Crystal  Symmetry  System  Functional  Result  experiment
TlSe-type InGaSe2  I4/mcm  -  HSE06 hybrid DFT  volume per atom 26.3 Å3/atom  -
cubic KTaO3  -  started as Pm-3m  SevenNet-0+D3(BJ) (machine-learned potential)  GH 116.2 GPa; VRH Young's modulus 289.8 GPa; single-crystal elastic constant C11 418.5 GPa; single-crystal elastic constant C12 76.82 GPa; single-crystal elastic constant C44 89.43 GPa; isotropic Poisson ratio (VRH) 0.247  shear modulus 124 GPa, Young's modulus 316 GPa, C11 393.6 GPa, C12 103 GPa (cubic, single crystal, 298 K), C44 109 GPa (cubic, single crystal, 298 K), Poisson's ratio 0.27
In2Al3As3Sb2  Imm2  +1% biaxial strain in the (001) plane  r²SCAN+D3(BJ)  theoretical bandgap energy 0.77 eV  -
V2Al intermetallic  I4/mmm  on the lattice of Nb2Al  OFR2  theoretical bandgap energy 0.00 eV  -
C3S8  P-1  -  r²SCAN+D3(BJ)  volume per atom 20.5 Å3/atom  volume 20.98 Å³/atom (diffraction)
ordered Mg0.5Zn0.5O  I-42d  +1.5% biaxial strain in the (001) plane  HSE06 hybrid DFT  electron effective mass m* 0.31 mₑ  -
MoRu4Ge3  I4/mmm  -  PBEsol+SOC  total magnetic moment per atom 0.19 μ_B/atom  -
Ruddlesden-Popper Ba2ZrO4  I4/mmm  +3% uniaxial strain along [001]  r2SCAN meta-GGA  theoretical bandgap energy 3.74 eV  -
Ru2Co2Ag intermetallic  I4mm  -  PET-OMat-S (machine-learned potential)  bulk modulus B0 171 GPa  -
C10H6Cl2N2S2  P-1  -  PBEsol+D3(BJ)  electron effective mass m* 1.10 mₑ  -
LuSe5  Cmcm  on the lattice of ScSe5  HSE06+D3(BJ)  theoretical bandgap energy 0.00 eV  -
Li2Sn2Se3 (lithium tin selenide)  C2/m  -  GGA-PBEsol  formation energy -0.74 eV per atom  -